Crystal & Space group & Case & Theory & Remark & Result & lab value \\
\hline
CdPb2SnTe4 & P2/m & - & r2SCAN & - & computed band gap 0.0 eV & - \\
Zn2In3 & P4/mbm & (100) surface, 3.6 Å film & vdW-DF3-opt2 & doubtful: it includes the strain energy of another functional's geometry & surface energy 0.7 J/m2 & - \\
SrTl3 & Pm-3m & (111) surface, 14.1 Å film & HSE06 & - & density of states within about 0.2 eV of the Fermi level 0.487 states/eV per atom & - \\
InB4N4P & R3m & neutral vacant boron site (site 1 of 4), calculated in a cell of 40 atoms & WC & - & density of states within about 0.4 eV of the Fermi level 0.148 states/eV per atom & - \\
AgTeSe4 & P2/c & (110) face, 4.0 Å thin film & PBEsol & - & work function 4.9 eV & - \\
Rb2Cd2OSe2 & C2/m & (010) surface, 6.4 Å film & PBEsol & - & electron affinity 3.0 eV & - \\
W2Ta2O11 & R-3m & - & HISS & - & mean electron mass 0.70 m_e & - \\
Ti6ZnBi & Pm-3 & neutral Bi-on-Zn antisite, 32-atom cell, from the pure elements & r2SCAN & - & defect formation energy -0.2 eV & - \\
InGa2BAs4 & Cm & (010) surface, 7.8 Å film & MACE-MPA-0 (machine-learned potential) & - & surface energy 0.3 J/m2 & - \\
CrIrAl2 & Fm-3m & - & LDA & - & density of states within about 0.2 eV of the Fermi level 0.727 states/eV per atom; mean Fermi velocity 2.416 10⁵ m/s; spin polarisation near the Fermi level -81.99 %; largest spin moment on one atom 2.512 μB & - \\
MoHf4Ge3 & I4/mcm & (101) face, 9.3 Å thin film & r2SCAN & - & mean distance to the nearest neighbour 2.678 Å; distance between the film's outermost nuclei 8.075 Å; shortest distance between two atoms 2.495 Å & - \\
Al5Ga3P4As4 & R3m & neutral arsenic on the gallium site (next to 1 As and 3 P), 48-atom supercell, referenced to the pure elements & OFR2 & doubtful: it includes the strain energy of another functional's geometry & defect formation energy 2.3 eV & - \\
GaAl3PSb3 & R3m & (11-20) surface, 8.5 Å film & PBEsol & - & computed smallest direct gap 1.125 eV & - \\
SnInI3 & Cmcm & chlorine substituting for iodine (site 2 of 2), 1 of 18 replaced & r2SCAN & doubtful: it includes the strain energy of another functional's geometry & substitution energy -0.5 eV & - \\
Sr7H12Br2 & P-6 & neutral Br vacancy (15-fold site), 63-atom cell & r2SCAN+D3(BJ)-ATM & - & computed widest gap near the Fermi level 2.307 eV; computed gap between filled and empty levels 0.898 eV & - \\
Zn7Pt & Fm-3m & - & optB88-vdW & - & density of states within about 0.4 eV of the Fermi level 0.300 states/eV per atom & - \\
Mg5HfAu6 & C2/m & (100) surface, 7.0 Å film & r2SCAN & - & mean distance to the nearest neighbour 2.806 Å; distance between the film's outermost nuclei 4.740 Å; shortest distance between two atoms 2.755 Å & - \\
thortveitite-type In2Ge2O7 & - & iron substituting for indium, 1 of 8 replaced & r2SCAN+rVV10 & - & net spin moment of the cell 5 μB; largest spin moment on one atom 4.067 μB & - \\
filled skutterudite SnCo4Sb12 & - & neutral vacant antimony site, 34-atom supercell, referenced to the pure elements & r2SCAN+rVV10 & doubtful & defect formation energy -1.0 eV & - \\
hexagonal close-packed Rh & - & neutral rhodium interstitial, 36-atom supercell, referenced to the pure elements & r2SCAN & doubtful: it includes the strain energy of another functional's geometry & defect formation energy 7.8 eV & - \\
CuAgSb & P4/nmm & (100) face, 12.5 Å thin film & HSE06 & - & density of states within about 0.2 eV of the Fermi level 0.281 states/eV per atom & - \\
Zn4Pd5Ta & P4/mmm & (110) face, 6.0 Å thin film & r2SCAN & - & work function 4.4 eV & - \\
CeKSiS4 & P21 & - & mBEEF & - & computed widest gap near the Fermi level 1.320 eV; computed gap between filled and empty levels 0.760 eV & band gap 2.68 eV (powder, diffuse reflectance) \\
CoS2Cl2 & C2/m & (001) face, 20.9 Å thin film & LDA & doubtful: it includes the strain energy of another functional's geometry & surface energy 0.5 J/m2 & - \\